Q: What does r²SCAN+rVV10 give for Bi2Ni5O12 in C2/m, #12?
A: The atomic volume is 11.4 Å³ per atom.

Q: What does r²SCAN+D4 give for (S4)(AsF6)2 in P-1?
A: The atomic volume is 16.9 Å³ per atom.

Q: What does DFT-r2SCAN give for Ba2LuBiO6 in C2/m?
A: The atomic volume is 15.5 Å³ per atom.

Q: What does DFT-PBE give for TmCoIrB2 in Fdd2, #43?
A: The atomic volume is 13.1 Å³ per atom.

Q: What does DFT-r2SCAN give for Zn2Sn2AsP3 in R3m, #160?
A: The atomic volume is 23.3 Å³ per atom.

Task: estimate the DFT-r2SCAN result for SrOs2O6 in Amm2, #38.
Answer: atomic volume 13.3 Å³ per atom

Task: estimate the r²SCAN+rVV10 result for HgF2 in Pnma.
Answer: atomic volume 12.7 Å³ per atom
As measured, HgF2 (Fm-3m) has a volume of 14.17 Å³/atom (diffraction).

Q: What does DFT-PBE give for Al3B5C in P-62m, #189?
A: The atomic volume is 8.7 Å³ per atom.

Task: estimate the DFT-r2SCAN result for Pd2MnPb in Fm-3m, #225.
Answer: atomic volume 17.3 Å³ per atom

Task: estimate the r²SCAN+rVV10 result for Rb3TbI6 in C2, #5.
Answer: atomic volume 51.5 Å³ per atom

Task: estimate the DFT-r2SCAN result for ABW-type RbAlSiO4.
Answer: atomic volume 15.3 Å³ per atom

Q: What does HSEsol give for vacancy-ordered double perovskite rubidium hexachloropalladate in Fm-3m, #225?
A: The atomic volume is 26.8 Å³ per atom.
Experimentally, it has a volume of 27.69 Å³/atom (diffraction).